* SnGe3Si8 in P3m1, #156, neutral missing Ge atom (site 2 of 3), 36-site supercell: rSCAN calculated energy gap between occupied and unoccupied states 0.000 eV
* Sn2CGe in R3m, (11-20) surface, 6.0 Å film: DFT (PBEsol) calculated band gap 0.17 eV
* CoB, thin film exposing the (010) face, thickness ≈ 11 Å, C substituted for the outermost B: DFT (PBEsol) mean density of states in a window of roughly ±0.2 eV centred on E_F 0.638 states/eV per atom, spin polarization near E_F -4.01 %, highest spin moment of any atom 0.138 μ_B
* alpha-PbO in P4/nmm, #129, freestanding sheet, thickness 1 layer: PW91 E_vac − E_VBM 4.64 eV
* low quartz (SiO2): DFT (PBE) calculated band gap 5.71 eV; vs experiment: band gap 8.9 eV (α-quartz)
* AuCuAl4 in Cmme, #67, (110) surface plane, 8.8 Å thick film: DFT-LDA (remark: doubtful) density of states at the Fermi energy 0.292 states/eV per atom
* PbGeSSe in Pmn21, (010) surface, 11.5 Å film: DFT (PBE) surface energy σ 0.09 J/m^2
* half-Heusler ScPdSb in F-43m: r2SCAN meta-GGA lattice parameter along the a axis 6.342 angstrom
* AgCuIn6 in C2/m, #12, (110) surface plane, 7.8 Å thick film: SevenNet-l3i5 (machine-learned potential) surface energy σ 0.30 J/m^2
* SnZnSe2 in R3m, #160: PBEsol+D3 bulk elastic modulus 39 GPa
* TiSnS3Se in P3m1, #156, Br dopant on a Se site, 1 out of 4: r²SCAN+D3(BJ) lattice parameter along the a axis 3.578 angstrom, lattice constant c 11.96 angstrom, avg. dopant–NN distance (3 neighbors) 2.689 angstrom, change in average atomic volume 0.254 %
* Mg2SnZn3S3Se3 in P31m, #157, (10-10) surface plane, 18.1 Å thick film: DFT (PBE) E_vac − E_VBM 4.82 eV
* Si in Ia-3, #206, (110) surface plane, hydrogen-terminated film, 11.8 Å thick: DFT (PBE) E_vac − E_VBM 4.37 eV
* Hf3CN2 in P-3m1, #164: r2SCAN meta-GGA mean density of states in a window of roughly ±0.4 eV centred on E_F 0.249 states/eV per atom
* Li3Ag3Sn2 in Pmm2, #25: DFT (PBEsol) mean density of states in a window of roughly ±0.4 eV centred on E_F 0.271 states/eV per atom
* Ta2PdSe6 in C2/m, #12: r²SCAN+D3(BJ) calculated band gap 0.00 eV; vs experiment: band gap 0 eV (a metal, no gap)